Simulation summary

HSE06 gives Sc3AlN4 [Pm-3m] (P = 8 GPa) a lattice constant a of 4.362 Å, a density of 4.360 g/cm³, a mean distance to the nearest neighbour of 2.181 Å, a shortest distance from N to its first shell of neighbours of 2.181 Å, a longest distance from N to its first shell of neighbours of 2.181 Å and a change in volume of -3.289 %. PBEsol predicts that Mg3In [P6_3/mmc] has a volume of 22 Å³/atom. r2SCAN gives ZrTi2Pt3Si3 [P3m1] ((0001) in-plane biaxial strain of -2%) an energy relative to the unstrained cell of 14.38 meV/atom and a mean in-plane stress, positive in tension of -6.675 GPa. SevenNet-0 (machine-learned potential) gives CaAg2GeS4 [I222] (+0.75% [100] uniaxial strain) a volume of 22 Å³/atom. CAM-B3LYP gives HgTiO3 [R-3] a highest zone-centre vibration of the computed cell of 702.7 cm⁻¹. r2SCAN predicts that Rh4NiAu [P4/mmm] has an elastic constant C33 of 298.5 GPa, an elastic constant C44 of 117.5 GPa, a Poisson's ratio (Hill average) of 0.316, a longitudinal speed of sound in a polycrystal of 5.269 km/s, a transverse speed of sound in a polycrystal of 2.731 km/s and an elastic Debye temperature of 379.0 K. DD-RSH-CAM gives CsRbTe [P4/nmm] (+3% biaxial strain in the (001) plane) a calculated smallest direct gap of 3.701 eV. MS0 gives Na2LiOCl [P4/mmm] a formation energy of -1.7 eV/atom. PBEsol predicts that ZnAu2Al [P4/mmm] has a formation energy of -0.3 eV/atom. r2SCAN gives Rb2MgI2Cl2 [I4/mmm] a hole mass (harmonic mean over directions) of 1.028 m_e and a highest zone-centre vibration of the computed cell of 332.1 cm⁻¹. r2SCAN predicts that Ta2RuAlN2 [P4/nmm] has a density of states within about 0.4 eV of the Fermi level of 0.417 states/eV per atom. r²SCAN+rVV10 predicts that WCu2Ni [P4/mmm] has a density of states within about 0.2 eV of the Fermi level of 1.224 states/eV per atom and a mean Fermi velocity of 2.690 10⁵ m/s. PBEsol gives LaZrAs2 [R-3m] a volume of 23 Å³/atom. HSE06 gives 2H-BaNiO3 (-3% [0001] uniaxial strain) a lattice constant a of 5.672 Å, a lattice constant c of 4.631 Å, a density of 6.281 g/cm³, a mean distance to the nearest neighbour of 2.043 Å, a shortest distance from Ni to its first shell of neighbours of 1.843 Å and a longest distance from Ni to its first shell of neighbours of 1.843 Å. Experimentally, unstrained BaNiO3 (P63/mmc) has a = 5.625, c = 4.82 Å (powder X-ray diffraction). r2SCAN gives LaAgSi [I4_1md] ((001) in-plane biaxial strain of -2.4%) a density of states within about 0.2 eV of the Fermi level of 0.640 states/eV per atom, an energy relative to the unstrained cell of 13.03 meV/atom and a mean in-plane stress, positive in tension of -3.857 GPa. r²SCAN+D3(BJ)-ATM gives In5GaP4As2 [P1] (remark: doubtful: it includes the strain energy of another functional's geometry) a formation energy of -0.4 eV/atom.